DFT results

Compound, Symmetry, System, Theory, Remark, Calculated Eg [eV], observed
SnHg3S4, "Pm-3m, #221", fixed Pb3SnS4 cell, HSE06, -, 0.00, -
Sn2SeTe, -, "sheet, +1% biaxial strain in its plane", evGW0@r2SCAN, -, 1.86, -
NbTiGe2Si2, "C2, #5", -2.4% strain applied along the [010] axis, optB88-vdW, -, 0.00, -
V2HfSiC4, "P3m1, #156", external pressure of 8 GPa, TM, -, 0.00, -
Al2TiO5 (aluminum titanate), "Pnnm, #58", fixed Al2SiO5 cell, DD-PBE0, -, 6.93, -
Ir5Cr, "Cmmm, #65", parallel spins, MS-PBEl, -, 0.00, -
Co3Ge2S2, "R-3m, #166", sheared by +6.75% between the [0001] and [1-100] axes, HSE06, -, 0.00, -
C2H6Cd, P21/c, at 2 GPa, SCAN0, -, 5.79, -
NbTa5, "P-3m1, #164", -, LDA, -, 0.00, -
PbSnZnSe3, I4mm, at 4 GPa, v2-sregTM, -, 0.00, -
Ti2Al2O7, "C2/m, #12", -, DD-r2SCANH, -, 5.66, -
NiGe2F6, C2/m, -, GW (G₀W₀@HSE06), -, 7.07, -
H8TiN2F6, "P-3m1, #164", external pressure of 3 GPa, r2SCAN, -, 5.62, -
n = 2 Ruddlesden–Popper Ti2Sr3O7, -, -, r2SCAN, -, 2.35, "band gap = 3.44 eV (powder, 295 K, diffuse reflectance)"
C2Cl4N3As, "Cmcm, #63", fixed C2Cl4N3P cell, optB88-vdW, -, 2.89, -
HgBr2 (mercuric bromide), "Cmc2_1, #36", -, HSE06@PBE, -, 3.31, "optical gap = 3.6 eV (from a Tauc plot, at an unstated temperature, by diffuse reflectance)"
FeMn4Ge, "Cmmm, #65", -, PBEsol, doubtful, 0.00, -
SrB2O3F2, "P31m, #157", -, HSE06, -, 8.87, -
Zr4MoHfN6, "Pm, #6", +1.2% strain applied along the [001] axis, HSE06, -, 0.00, -
Ge3SSe3Te2, P3m1, -1.2% biaxial strain in the (0001) plane, r2SCAN+D3(BJ), -, 0.00, -
Li2Rh3, "R-3m, #166", -, PBEsol, -, 0.00, -
Ni2PdPtFe4, "Cmmm, #65", external pressure of 5 GPa, HSE06, -, 0.00, -
MgAl2O4 spinel, Fd-3m, "+1.5% uniaxial strain along [111], other dimensions held", DSH, -, 8.81, -
Cd5Se4Te, "R3m, #160", "under biaxial strain of +1% in the (11-20) plane, other dimensions fixed", HSE06, -, 0.82, "CdSe0.8Te0.2 (alloy, P63mc): band gap = 1.56 eV (film, optical absorption)"
SnSi4C, "P3m1, #156", -, rev-vdW-DF2, -, 0.00, -
Tl3Pt2, "P-3m1, #164", -, HSE12s, -, 0.00, -
Ge2Te3, "P-31m, #162", +1.5% strain applied along the [0001] axis, HSE06, -, 0.00, -
CaIn2Bi2, P63/mmc, -, HSE12, -, 0.00, -
Al4PAsSb2, "Cm, #8", -, evGW0@r2SCAN, -, 1.55, -
PbGe3O8, C2/m, +1.6% uniaxial strain along [010], LDA, -, 0.21, -
Ag10Au2In3Bi, Pmmm, -, HSE06, -, 0.00, -
Hf2Nb5, I4/mmm, -, PBEsol, -, 0.00, -